First-principles data

compound & space group & case & experimental value & method & remark & result \\
\hline
strontium silver sulfide SrAg2S2 & P-3m1 & - & - & GGA-PBEsol & - & enthalpy of formation -0.91 eV/atom \\
stannite-type ZnAg2GeS4 & - & - & - & r2SCANh & - & atomic volume 21.4 Å^3/atom \\
GaPV2O8 & C2/m & in the AlGaV2O8 lattice & - & r²SCAN & without LO-TO splitting & maximum zone-center phonon frequency (no LO-TO splitting) 936 1/cm \\
AuMg4 & I4/mmm & - & - & GGA-PBEsol & - & lowest ω_opt(Γ) (< 0 if imaginary) 80.61 1/cm \\
Ca4RbCs3As2Sb2 & I4mm & - & - & SevenNet-0+D3(BJ) (machine-learned potential) & - & vt (polycrystal) 1.279 km/s; elastic-constant Debye temperature TD 126.7 K \\
tantalum oxide Ta2O5 & Pmmn & uniaxial strain ε = -1.5% along [010] & unstrained Ta2O5 (Pmmm): volume = 12.73 Å³/atom (diffraction) & PET-OMAD-S (machine-learned potential) & - & atomic volume 13.7 Å^3/atom \\
tantalum niobium indium carbide TaNbInC & P-3m1 & - & - & r²SCAN & - & average DOS within approximately ±0.2 eV of the Fermi level 0.413 states/eV per atom \\
magnesium cadmium oxide MgCdO2 & I-42d & - & - & HSE & - & unit-cell edge length a 4.845 angstrom; lattice constant c 9.442 angstrom; D_calc 5.056 g cm⁻³; mean nearest-neighbour distance 2.030 angstrom; average bond length from Cd to its 4 closest atoms 2.198 angstrom \\
lead scandium niobium oxide Pb2ScNbO6 & R-3 & - & - & r²SCAN & - & lowest ω_opt(Γ) (< 0 if imaginary) -78.15 1/cm \\
L12 Ni3Ge & Pm-3m & - & - & LDA & - & atomic volume 10.6 Å^3/atom \\
ScSbF6 & C2/m & - & - & SevenNet-0 (machine-learned potential) & - & lowest ω_opt(Γ) (< 0 if imaginary) -28.30 1/cm \\
Ga3InP2Sb2 & P-4m2 & (001) in-plane biaxial strain of -2% & - & HSE & - & atomic volume 25.2 Å^3/atom \\